Formula, Space group, System, lab value, Functional, Atomic volume [Å3/atom]
MnRuSe2, "P-4m2, no. 115", -, -, rev-vdW-DF2, 19.9
RhPt4Ag3, "P3m1, no. 156", -, -, MACE-MPA-0 (machine-learned potential), 16.3
ZnHg6Te7, R3m, -, -, PET-OMAD-S (machine-learned potential), 33.7
Sc3InTe6, "R3m, no. 160", -, -, rev-vdW-DF2, 30.2
AgCu2O4, "P-1, no. 2", "P-1 ordering, 67% unlike pairs", -, PBEsol, 12.6
PbCd2S3, "C2/c, no. 15", -, -, PET-OMAD-S (machine-learned potential), 21.6
zinc selenide (ZnSe), "R3m, no. 160", -, ZnSe (F-43m): volume = 22.76 Å³/atom (diffraction), r²SCAN, 22.7
Ca2TaZrO6, "R3, no. 146", -, -, MACE-MPA-0 (machine-learned potential), 13.2
YPdAl5, "P4/mmm, no. 123", "ε_[100] = +0.5%, uniaxial", -, HSE06, 18.2
NbPd2, "Immm, no. 71", -, -, LDA, 14.9
Zn6S2Te3Se, "P1, no. 1", -, -, PBEsol, 23.8
2H-tantalum ditelluride, -, -, TaTe2 (C2/m): volume = 26.32 Å³/atom (diffraction), HSE06+D3(BJ), 24.7